Calculated properties

Task: estimate the rev-vdW-DF2 result for the point defect Bi_Zn in ilmenite-type ZnGeO3 (1 in 8).
Answer: calculated largest gap near EF 1.551 eV and calculated E_LUMO − E_HOMO 0.000 eV

Q: What does rVV10 give for a neutral I vacancy in LaBi2O4I (P4/mmm) (32-atom cell)?
A: The calculated largest gap near EF is 0.929 eV and the calculated E_LUMO − E_HOMO is 0.000 eV.

Q: What does r2SCAN+D3(BJ) give for As substituting for Se (site 2 of 2) in LaLuCu2O2Se2 (P4mm) (1 in 8)?
A: The calculated largest gap near EF is 1.339 eV and the calculated E_LUMO − E_HOMO is 0.000 eV.

Q: What does hybrid DFT (HSE06) give for the point defect Bi_Cd (site 3 of 3) in MgCd5Te6 (No. 3) (1 in 10)?
A: The calculated largest gap near EF is 1.274 eV and the calculated E_LUMO − E_HOMO is 0.000 eV.

Q: What does PBE0 give for ordered Cs2.5K0.5Bi (No. 187)?
A: The calculated largest gap near EF is 0.860 eV and the calculated E_LUMO − E_HOMO is 0.860 eV.

Q: What does vdW-DF give for scheelite YNbO4?
A: The calculated largest gap near EF is 3.835 eV and the calculated E_LUMO − E_HOMO is 3.835 eV.
Experimentally, YNbO4 (monoclinic fergusonite, C2/c) has a band gap of 4.55 eV (powder, UV-vis diffuse reflectance).

Q: What does r2SCAN0 give for Mg3Nb6O11 (No. 164)?
A: The calculated largest gap near EF is 2.180 eV and the calculated E_LUMO − E_HOMO is 2.180 eV.

Task: estimate the HISS result for the point defect Re_Ta (next to 3 N and 3 O) in TaNO (No. 12) (1 in 12) (remark: doubtful).
Answer: calculated largest gap near EF 1.939 eV
In the lab, undoped TaNO (C2/m) shows a band gap of 2.03 eV (powder, optical).

Task: estimate the DFT-LDA result for the point defect Ti_Sn in Cu2ZnSnS4 (No. 121) (1 in 5).
Answer: calculated largest gap near EF 0.567 eV and calculated E_LUMO − E_HOMO 0.567 eV

Q: What does DSH give for the point defect C_B (site 2 of 2) in BS2 (No. 14) (1 in 8)?
A: The calculated largest gap near EF is 2.635 eV, the calculated E_LUMO − E_HOMO is 2.635 eV, the total spin moment ms of the cell is 1 Bohr magnetons and the largest single-site spin moment (m_max) is 0.243 Bohr magnetons.

Task: estimate the HSE06+D3(BJ) result for the point defect W_Te^{0} (site 3 of 3) in ordered W0.75Mo0.25S1.25Te0.75 (No. 8) (24-atom cell) (remark: doubtful: the moment doesn't fit the electron count, so bands are partly filled on this k-mesh).
Answer: calculated largest gap near EF 0.301 eV, calculated E_LUMO − E_HOMO 0.000 eV, total spin moment ms of the cell 1.5 Bohr magnetons and largest single-site spin moment (m_max) 0.782 Bohr magnetons

Q: What does r2SCAN50 give for the point defect V_O^{0} (site 5 of 6) in SnTaNbO6 (No. 8) (27-atom cell)?
A: The calculated largest gap near EF is 4.992 eV and the calculated E_LUMO − E_HOMO is 4.992 eV.

Task: estimate the hybrid DFT (HSE06) result for Y3Sc5N8 (No. 12).
Answer: calculated largest gap near EF 0.968 eV and calculated E_LUMO − E_HOMO 0.968 eV

Task: estimate the PBE0 result for the point defect In_Pb in PbBiO2F (No. 11) (1 in 6) (remark: doubtful).
Answer: calculated largest gap near EF 1.921 eV

Task: estimate the hybrid DFT (HSE06) result for Sc substituting for Cd in zinc-blende CdS (F-43m) (1 in 16).
Answer: calculated largest gap near EF 2.188 eV and calculated E_LUMO − E_HOMO 0.000 eV
Experiment gives undoped CdS (sphalerite, F-43m) a band gap of 2.42 eV (298 K).

Task: estimate the DFT (PBEsol) result for the point defect V_Ni^{0} in NiC2O4 (No. 14) (28-atom cell) (remark: not the ground state; doubtful).
Answer: calculated largest gap near EF 0.927 eV

Q: What does DFT (r2SCAN) give for Ge substituting for Zn (site 2 of 3) in Zn3Mo2O9 (P21/m) (1 in 6)?
A: The calculated largest gap near EF is 2.269 eV and the calculated E_LUMO − E_HOMO is 2.269 eV.

Q: What does hybrid DFT (HSE06) give for tetradymite-type Sb2SeTe2?
A: The calculated largest gap near EF is 0.430 eV and the calculated E_LUMO − E_HOMO is 0.430 eV.
Experimentally, it has a band gap of 0.34 eV (296 K, optical transmission).

Q: What does hybrid DFT (HSE06) give for the point defect Y_Mg in chalcopyrite MgSiP2 (1 in 10)?
A: The calculated largest gap near EF is 1.900 eV and the calculated E_LUMO − E_HOMO is 0.000 eV.
When undoped MgSiP2 (I-42d) is measured, the band gap is 2.2 eV.

Task: estimate the HSE06+D3(BJ) result for a neutral I-on-Pb antisite in BaPb2I6 (R-3m) (36-atom cell).
Answer: calculated largest gap near EF 0.691 eV, calculated E_LUMO − E_HOMO 0.662 eV, total spin moment ms of the cell 1 Bohr magnetons and largest single-site spin moment (m_max) 0.481 Bohr magnetons

Q: What does hybrid DFT (HSE06) give for chalcopyrite AgInS2 (No. 122)?
A: The calculated largest gap near EF is 1.495 eV and the calculated E_LUMO − E_HOMO is 1.495 eV.
When it is measured, the band gap is 1.91 eV (chalcopyrite, 300 K, direct, photoconductivity).

Q: What does mBEEF give for Bi2OS2 (No. 129)?
A: The calculated largest gap near EF is 1.116 eV and the calculated E_LUMO − E_HOMO is 1.116 eV.
Experimentally, it has a band gap of 0.99 eV (tetragonal layered, CeOBiS2 type, powder, diffuse reflectance).

Task: estimate the DFT (PBEsol) result for Rb2NaZrOF5 (No. 107).
Answer: calculated largest gap near EF 5.256 eV and calculated E_LUMO − E_HOMO 5.256 eV

Q: What does DD-r2SCANH give for the point defect Co_Li (site 1 of 2) in Föppl-structure LiO (1 in 36)?
A: The calculated largest gap near EF is 4.503 eV, the calculated E_LUMO − E_HOMO is 4.503 eV, the total spin moment ms of the cell is 2 Bohr magnetons and the largest single-site spin moment (m_max) is 1.938 Bohr magnetons.
When undoped LiO (P63/mmc) is measured, the optical gap is 3.0 eV (powder, 295 K, UV/Vis diffuse reflectance).